DFT results

formula & symmetry & system & method & remark & result & observed \\
\hline
CuGaSnSe4 & I-4 & reaction: release_Se & the RPA on a reaction (on r2SCAN's orbitals, with some energies from r2SCAN+rVV10) & from its rivals & energy cost of releasing solid selenium (RPA) 0.46 eV per Se atom & - \\
MgGa2SnN4 & #7 & - & DFT-r2SCAN & - & enthalpy of formation -0.56 eV per atom & - \\
MgCoGa & Imma & - & DFT-PBEsol & - & ρ 5.94 g cm⁻³; E_hull (compound itself excluded from the hull) -1 meV atom⁻¹; N(EF) 0.72 per eV per atom & - \\
Zn2Sn2AsP3 & #5 & - & DFT-r2SCAN & - & enthalpy of formation -0.27 eV per atom & - \\
CaNiIn2(0 1 0) slab & #63 & without spin polarization & DFT-r2SCAN & - & surface energy σ 0.77 J m⁻² & - \\
AuGa & #62 & - & DFT-PBEsol & - & cell volume per atom 17.4 Å^3/atom & volume = 17.14 Å³/atom (diffraction) \\
Sc12Co6Sb & #204 & - & PBEsol+DMFT at 600 K with a fixed double counting, paramagnetic & - & band gap of the paramagnetic state from DMFT 0.0 eV; DMFT mass enhancement 1.13; Sommerfeld parameter γ per f.u. in dynamical mean-field theory (DMFT) 35.0 mJ/(mol K²); maximum instantaneous local moment along a single axis (DMFT) 1.40 μ_B; maximum persistent local magnetic moment along one axis in the paramagnetic state (DMFT) 0.10 μ_B & - \\
cubic rubidium selenide & - & - & DFT-r2SCAN & - & theoretical bandgap energy 2.20 eV & - \\